First-principles data

Task: estimate the r²SCAN+D3(BJ)-ATM result for Ca4As2ClI (R-3m) (remark: without LO-TO splitting).
Answer: highest Γ-point phonon frequency 244 cm^-1

Q: What does r2SCAN give for ordered Al₀.₂₅In₀.₇₅N (P4̄3m)?
A: The calculated density is 6.284 g/cm³, the nearest-neighbor distance averaged over all atoms is 2.008 Å, the unit-cell parameter a is 4.834 Å and the Al-site bond length averaged over the 4 nearest neighbours is 1.917 Å.

Q: What does B1WC give for Cd₆Te₅Se (P31m) (remark: doubtful: it includes the strain energy of another functional's geometry)?
A: The mixing energy relative to CdSe and CdTe in the P63mc structure is 4.578 meV atom⁻¹.

Task: estimate the RS-DDH result for La₂ZnTiO₆ (R3̄).
Answer: computed direct gap Eg,dir 5.121 eV
In experiments on La2ZnTiO6 (P21/c), the band gap is 3.9 eV (powder, diffuse reflectance).

Q: What does HSE06 give for ordered Sn₀.₅Ge₀.₂₅Si₀.₂₅ (Pmm2) (-2.25% uniaxial strain along [010], other dimensions held)?
A: The DOS within ~0.2 eV of EF is 0.017 states/eV per atom.

Q: What does PBEsol give for zinc-blende GaAs (+2.25% shear strain between [110] and [001])?
A: The total energy per atom referenced to zero strain is 1.976 meV atom⁻¹ and the τ_shear is 1.231 GPa.

Q: What does r2SCAN give for ordered Pd₂In₀.₅Ga₀.₅Al₂ (C2/m) (-3% uniaxial strain along [001])?
A: The lowest zone-center optical phonon frequency (negative if imaginary) is 60.72 cm^-1.

Q: What does N12 give for ordered HgSe₀.₇₅S₀.₂₅ (Amm2) (-4.5% uniaxial strain along [010])?
A: The computed bandgap is 0.00 eV.

Task: estimate the r2SCAN result for MoPt₂ (Immm) (-1.6% biaxial strain in the (100) plane) (remark: without LO-TO splitting).
Answer: highest Γ-point phonon frequency 196 cm^-1

Task: estimate the WC result for Ga₆N₅As (P31m) (remark: doubtful: it includes the strain energy of another functional's geometry).
Answer: formation energy per atom -0.52 eV atom⁻¹

Task: estimate the HSE06 result for KLiMgTe2 (P3m1).
Answer: formation energy per atom -1.17 eV atom⁻¹

Q: What does Stillinger-Weber (force field) give for ordered CdSe₀.₁₂₅Te₀.₈₇₅ (P4̄m2) (remark: without LO-TO splitting)?
A: The highest Γ-point phonon frequency is 226 cm^-1.

Q: What does PBEsol give for Fe₅Al₂ (R3̄m)?
A: The atomic volume is 11.6 Å3/atom.

Task: estimate the r2SCAN result for BaCd₂ (P6/mmm) (remark: doubtful: it relaxed to a cell whose proportions differ from the given one's by over 8%).
Answer: formation energy per atom -0.36 eV atom⁻¹

Q: What does r²SCAN+SOC give for Sr₂BaIn (P4mm) (on the lattice of Sr2BaAl)?
A: The DOS within ~0.2 eV of EF is 0.765 states/eV per atom and the mean Fermi velocity ⟨vF⟩ is 3.209 10⁵ m/s.

Task: estimate the r2SCAN result for Pd₅In (Cmmm) (remark: without LO-TO splitting).
Answer: highest Γ-point phonon frequency 202 cm^-1